Calculated properties

rutile-type RuO2
functional: optB88-vdW
magnetic moment per atom: 0.00 μ_B/atom

perovskite YTiO3 in Pnma
functional: r2SCAN+U, Reuss's bound at 300 K
compression modulus: 175 GPa
measured: bulk modulus = 163 GPa (orthorhombic perovskite (GdFeO3 type), 295 K, synchrotron powder XRD in diamond-anvil cell)

Ce3Ga3Ge2O10S3 in P-62c, #190
functional: PBE0
mean atomic volume: 15.7 Å³/atom

Rb4Ge(P2S6)2 in C2/c, #15
functional: rVV10
mean atomic volume: 26.9 Å³/atom
measured: volume = 27.35 Å³/atom (293 K, diffraction)

HoIr in Pm-3m, #221
functional: vdW-DF3-opt2
remark: 4f moments left out
magnetic moment per atom: 0.00 μ_B/atom

Ag3CuS2 in I41/amd
functional: r2SCAN-L
calculated E_g^dir: 0.40 eV
measured: band gap = 1.05 eV (tetragonal, 298 K, direct, approximate value)

Ba5In4Te4S7 in Imm2, #44
functional: GGA-PBEsol
cell parameter a: 4.357 Å
unit cell dimension b: 38.720 Å
c lattice constant: 7.298 Å
measured: a = 4.376, b = 39.11, c = 7.345 Å (293 K, diffraction, on the paper's own axes)

hexagonal Ce3Al
functional: optB86b-vdW
E_f: -0.13 eV/atom
measured: formation enthalpy = -110 kJ/mol (give or take 0.02, at 300 K, by direct isoperibol calorimetry)